| Formula | Symmetry | System | Method | Remark | Result | lab value |
|---|---|---|---|---|---|---|
| InGaAlSb3 | P3m1 | Cd substituting for In, under +1% of biaxial strain in the (0001) plane (on the ordered crystal's own axes), 1 in 4 | PBE | - | calculated gap between the highest occupied and lowest unoccupied levels 0.000 eV | - |
| W4S7Te | P3m1 | Br substituting for S (site 2 of 7), 1 in 21 | PBE+D3(BJ) | - | unit cell dimension a 3.196 angstrom; cell length c 24.88 angstrom; mean dopant-site bond length (CN = 3) 2.660 angstrom; relative change in mean atomic volume 1.033 % | - |
| Ga3 Se1 Te2 | - | 2D slab | r2SCAN | doubtful | IP 5.43 eV | - |
| As3 Ga1 In2 | Cm, no. 8 | - | PBE+D3(BJ) | - | calculated gap between the highest occupied and lowest unoccupied levels 0.053 eV | - |
| Co3 Fe2 Ni3 | Fmmm, no. 69 | aluminum on the nickel site (next to 6 Co, 4 Fe and 2 Ni), 16.7% Al | PBE | - | density of electronic states g(E) within roughly 0.4 eV on either side of the Fermi level 0.913 states/eV per atom; spin polarisation of the electronic states near the Fermi level -41.37 %; net spin magnetisation per cell 21.93 μB; maximum local spin moment 2.600 μB | - |
| K2 O2 Pd1 | Immm, no. 71 | - | PBEsol | - | unit cell dimension a 3.151 angstrom; cell length b 5.256 angstrom; cell length c 10.15 angstrom; density ρ 4.278 g/cm³; avg. NN distance r_NN 2.258 angstrom; minimum atomic pair distance r_min 2.050 angstrom | a = 8.523, b = 6.089, c = 3.119 Å (X-ray diffraction, on the paper's own axes), density = 4.44 g/cm³ (X-ray density, X-ray diffraction) |
| ordered PbS0.25Se0.5Te0.25 | Cm, no. 8 | 2D slab, 1 layer | LDA | - | calculated band gap 1.16 eV | - |
| Mo2GaC MAX phase | P63/mmc, no. 194 | neutral gallium vacancy, 32-atom cell | LDA | - | density of electronic states g(E) within roughly 0.4 eV on either side of the Fermi level 0.579 states/eV per atom | - |
| In2 N6 Sc3 Y1 | C2/m, no. 12 | (100)-oriented surface, 14.6 Å film | PBEsol | - | avg. NN distance r_NN 2.200 angstrom; distance between the top and bottom atomic planes of the slab 13.07 angstrom; minimum atomic pair distance r_min 2.036 angstrom | - |
| Ir1 Si2 Ti1 | - | (100)-cut slab, about 8 Å thick (on the ordered crystal's own axes), with Ru for the outermost Ir | PBEsol | - | avg. NN distance r_NN 2.415 angstrom; thickness t measured between outermost atomic centres 6.136 angstrom; substituent–host NN distance in the slab 2.276 angstrom | - |
| ordered RuGe0.5Si0.5 | P4/mmm, no. 123 | - | PET-OMat-S (machine-learned potential) | - | shear modulus (VRH average) 95.28 GPa; modulus of elasticity (Hill average) 250.7 GPa; C11 439.7 GPa; C12 117.4 GPa; C13 126.1 GPa; C33 418.5 GPa | - |
| ordered ZnS0.5Se0.5 | P-4m2, no. 115 | phosphorus on the selenium site, under -0.8% of biaxial strain in the (001) plane, 1 in 8 | PBE+D3 | doubtful: it includes the strain energy of another functional's geometry | substitution energy E_sub 1.84 eV | - |